First-principles data

HSE06 hybrid DFT run on NaCl-type lithium bromide finished: calculated energy gap = 6.20 eV [experiment: band gap 7.95 eV (NaCl structure)]
SCAN run on dibismuth trimolybdenum dodecaoxide (Bi2Mo3O12) [P21/c] finished: heat of formation = -1.87 eV per atom
BLYP run on FeTe2O5Br [P21/c] (remark: it relaxed far from the starting structure) finished: heat of formation = -0.97 eV per atom
r2SCAN meta-GGA run on kesterite CZGSe finished: volume = 21.8 Å³/atom [experiment: Cu2ZnGeSe4 (I-42m): volume 21.73 Å³/atom (diffraction)]
BLYP run on Pb3Sc5 [P63/mcm] finished: volume = 25.6 Å³/atom [experiment: volume 23.90 Å³/atom (diffraction)]
r2SCAN meta-GGA run on eta-Sn4Au [Ccce] finished: cell length a = 6.577 Å, length of lattice vector b = 11.854 Å, lattice parameter c = 6.538 Å [experiment: a = 6.516 Å (298 K, Bond X-ray diffractometry, on the paper's own axes)]
AM05 run on Mn2BaP2 [I4/mmm] finished: aggregate shear modulus = 51.9 GPa, polycrystalline elastic modulus E = 131 GPa, isotropic Poisson's ratio = 0.263, C11 = 156 GPa, C12 = 69.8 GPa, C13 = 67.0 GPa
BEEF-vdW run on MnBr2 [P-3m1] finished: heat of formation = -0.95 eV per atom [experiment: formation enthalpy -379 kJ/mol (trigonal, 298 K)]
G0W0@PBE run on Rb2In2(Te4O10)(TeO3)2 [P-1], on the r2SCAN structure finished: calculated energy gap = 4.89 eV
optB88-vdW run on NaCl-type rubidium iodide finished: heat of formation = -1.59 eV per atom [experiment: formation enthalpy -334 kJ/mol (cubic, 298 K)]
MS2 run on rutile TiO2 [P42/mnm] finished: C33 = 507 GPa, C44 = 125 GPa, C66 = 233 GPa [experiment: C33 480 GPa (rutile, 298 K), C44 123.9 GPa (rutile, single crystal), C66 192 GPa]
vdW-DF3-opt2 run on rock-salt caesium fluoride [Fm-3m] finished: heat of formation = -2.81 eV per atom [experiment: formation enthalpy -530.8 kJ/mol, or -2.751 eV/atom (B1, 298 K)]
mTASK run on Ga4SnSe7 [Pc], on the r2SCAN+rVV10 structure finished: calculated energy gap = 2.98 eV [experiment: band gap 2.55 eV (monoclinic, single crystal)]
DFT (PBE) run on GdB6 [Pm-3m] finished: aggregate shear modulus = 96.7 GPa, polycrystalline elastic modulus E = 244 GPa, isotropic Poisson's ratio = 0.259, C11 = 462 GPa, C12 = 21.6 GPa, C13 = 21.6 GPa [experiment: Young's modulus 209 GPa (polycrystal, 96.7% dense), C11 467 GPa (single crystal, 200 K, ultrasonic), C12 51 GPa (single crystal, 200 K, ultrasonic)]
r²SCANh run on monazite lanthanum orthophosphate finished: calculated energy gap = 6.86 eV [experiment: band gap 8.7 eV]
HSE06+D3 run on ScSI [Pmmn] (remark: it relaxed far from the starting structure) finished: cell length a = 3.852 Å, length of lattice vector b = 5.031 Å, lattice parameter c = 8.608 Å
r²SCAN+D3 run on Fe4O5 [Cmcm] finished: magnetic moment per atom = 0.49 μ_B/atom
HSE06, Reuss's bound, as under hydrostatic pressure run on copper(I) chromite (CuCrO2) [R-3m] finished: compression modulus = 162 GPa [experiment: bulk modulus 156 GPa (delafossite, rhombohedral, powder, high-pressure XRD)]
revPBE+D3 run on CoP [Pnma] finished: C33 = 373 GPa, C44 = 133 GPa, C66 = 148 GPa
revPBE+D3 run on GaTi2N MAX phase finished: cell length a = 2.956 Å, lattice parameter c = 13.117 Å [experiment: a = 3 Å]
r2SCAN meta-GGA run on colquiriite-type lithium strontium aluminum fluoride finished: volume = 12.7 Å³/atom
r²SCAN+rVV10 run on K6Yb3P5S20 [C2/c] finished: volume = 27.6 Å³/atom
r²SCAN+D3 run on elemental silicon (Si) finished: C33 = 169 GPa, C44 = 82.2 GPa, C66 = 82.2 GPa [experiment: C33 166.1 GPa (single crystal, sample axes, axes 1 and 2 not cube axes, laser ultrasonics group velocity), C44 79.2 GPa (diamond, single crystal)]
PBE+D3 run on alpha-Al2O3 [R-3c] finished: compression modulus = 239 GPa [experiment: bulk modulus 252 GPa (300 K, isothermal, isotropic average from single-crystal moduli)]